Crystal; Space group; Theory; Formation energy [eV atom⁻¹]; expt.
LiCoAlF6; P4_2nm, tetragonal; r2SCAN+U; -3.23; -
HfVW; P3m1, trigonal; PBE; -0.08; -
C14 TiMn2; -; PBEsol; -0.27; formation enthalpy = -87 kJ/mol (give or take 0.023, at 298 K, by drop calorimetry)
KCuMn3S4; Cmme; r2SCAN; -0.88; -
Fe2Ir; I4/mmm, tetragonal; r2SCAN; -0.17; -
BaLu2F8; I222, orthorhombic; PBE; -3.94; -
KVTe2; R-3m; PBE; -0.57; -
BaAg2SiS4; I-42m; r2SCAN+rVV10; -1.07; -